Q: What does r2SCAN, of the electrons alone, at long wavelengths give for beta-Ga2Se3 [Cc]?
A: The index of refraction (n) is 2.634 and the birefringence is 0.081.
As measured, Ga2Se3 (F-43m) has a refractive index of 2.7 (Wemple-DiDomenico fit to the index from reflectance below the gap).